DFT-PBEsol predicts that B4As3P (P-43m) (remark: doubtful) has a one-third of the trace of the high-frequency dielectric tensor of 9.796, an isotropic average of the lattice thermal conductivity tensor at room temperature of 376.9 W m-1 K-1, an average lattice thermal conductivity of the isotopically pure crystal at room temperature of 397.8 W m-1 K-1 and a polarization-averaged long-wavelength refractive index of 3.130.

DFT-r2SCAN predicts that ZrMo5 (P4/mmm) has an atomic volume of 16.6 Å3/atom.

PET-OMat-S (machine-learned potential) gives CaNb2Ru3 (P4/mmm) an elastic tensor component C44 of 52.50 GPa, a Poisson's ratio (Voigt–Reuss–Hill average) of 0.309, a polycrystalline longitudinal elastic wave velocity vl of 5.381 km s⁻¹, a polycrystalline transverse sound velocity of 2.831 km s⁻¹ and a Debye characteristic temperature from elastic data of 362.6 K.

DFT-PBEsol gives Sc2SbSe (R3m) (fixed Sc2SbTe cell) a room-temperature resistivity of 93.1 uOhm cm.

rMS-RPBEl predicts that Si4GeC3 (P-43m) (-1.6% biaxial strain parallel to (001)) has a density of electronic states g(E) within roughly 0.2 eV on either side of the Fermi level of 0.132 states/eV per atom, a strain energy of 6.179 meV/atom and an average in-plane normal stress (+ tensile, − compressive) of -4.902 GPa.

DFT-PBEsol predicts that Nb5Hf (C2/m) has a bulk modulus B0 of 163 GPa.

PET-OMat-S (machine-learned potential) predicts that CdSnAs2 (P-4m2) (+1.2% biaxial strain parallel to (001)) has an atomic volume of 29.8 Å3/atom.

PET-OMat-S (machine-learned potential) predicts that Mg2ScGe (P4/mmm) has an atomic volume of 19.8 Å3/atom.

DFT-PBEsol predicts that La2Zn3InAl4 (Amm2) (remark: without LO-TO splitting) has a highest Γ-point phonon frequency of 293 cm-1.

MACE-MPA-0 (machine-learned potential) predicts that PdAl2 (P-62m) has an elastic tensor component C44 of 40.36 GPa, a Poisson's ratio (Voigt–Reuss–Hill average) of 0.345, a polycrystalline longitudinal elastic wave velocity vl of 5.587 km s⁻¹, a polycrystalline transverse sound velocity of 2.715 km s⁻¹ and a Debye characteristic temperature from elastic data of 364.9 K.

DFT-r2SCAN gives HgZnS2 (Pna2_1) (-1% biaxial strain parallel to (001)) a strain energy of 1.702 meV/atom and an average in-plane normal stress (+ tensile, − compressive) of -1.217 GPa.

rVV10 predicts that VPb2I6 (C2/m) has a minimum optical phonon frequency ω_min at the Γ point (imaginary modes negative) of 12.27 cm-1.

HSE06+D3(BJ) gives ZrS3 (P2_1/m) (biaxially strained by -3.6% in the (001) plane, cell otherwise fixed) a theoretical VBM–CBM gap of 1.43 eV. In the lab, unstrained ZrS3 (P21/m) shows a band gap of 2.0 eV (roughly, at an unstated temperature).

AM05+SOC gives L12 CrNi3 (Pm-3m) (+2% uniaxial strain along [001]) a net magnetic moment μ of 0.54 μB per atom.

MACE-MPA-0+D3(BJ) (machine-learned potential) gives Rb4I3BrF4 (Amm2) (+1% uniaxial strain along [001]) an atomic volume of 29.2 Å3/atom.

N12 predicts that Fe2AgAl3 (P4/mmm) has a density of electronic states g(E) within roughly 0.4 eV on either side of the Fermi level of 0.836 states/eV per atom, a DOS spin polarization near EF of -24.05 % and a maximum atom-resolved spin moment of 0.290 μB.

MACE-MPA-0 (machine-learned potential) predicts that Mg5TiSn2 (C222) has a minimum optical phonon frequency ω_min at the Γ point (imaginary modes negative) of 60.70 cm-1.

vdW-DF-cx gives NbNiGe (P4/nmm) (remark: doubtful: it includes the strain energy of another functional's geometry) an E_form of -0.46 eV/atom.

OFR2 predicts that Sn2CGe (P63mc) has a theoretical VBM–CBM gap of 0.00 eV.

DFT-PBEsol gives AgInSe2 (R-3m) (remark: without LO-TO splitting) a highest Γ-point phonon frequency of 164 cm-1. Measurements on AgInSe2 (I-42d) find a highest zone-centre phonon of 219 cm⁻¹ (single crystal, polarised far-infrared reflectivity at room temperature).

PET-OMAD-S (machine-learned potential) predicts that MgP2 (I4_122) has an elastic tensor component C44 of 30.62 GPa and a Poisson's ratio (Voigt–Reuss–Hill average) of 0.303.

DFT-HSE06 gives TiPt6Pd (P4/mmm) a density of electronic states g(E) within roughly 0.2 eV on either side of the Fermi level of 0.670 states/eV per atom.

DFT-HSE06 gives Mg2BeS3 (Cc) a minimum optical phonon frequency ω_min at the Γ point (imaginary modes negative) of 101.1 cm-1.

DFT-PBEsol gives Hf2ZrPtS8 (C2/m) a Debye characteristic temperature from elastic data of 250.7 K.